Simulation summary

Ca2ZrO4 (P4122) / HSE / volume: 14.8 Å³/atom
CsHgTl3 (I4mm) / r²SCAN / volume: 36.1 Å³/atom
CsCl-type IrGa (Pm-3m) / r²SCAN / volume: 13.9 Å³/atom [observed: volume = 13.55 Å³/atom (diffraction)]
Al35SiAs36 (P-3m1) / r²SCAN / volume: 18.1 Å³/atom
Ca2FeTaO6 (P21/c) / r2SCAN+U / volume: 11.7 Å³/atom
Nb15C8Sb (Cm) / r²SCAN / volume: 14.3 Å³/atom
AuSn3Se2 (I4/mmm) / r²SCAN / volume: 25.2 Å³/atom
Zn2Si2AsP3 (C2) / HSE / volume: 19.7 Å³/atom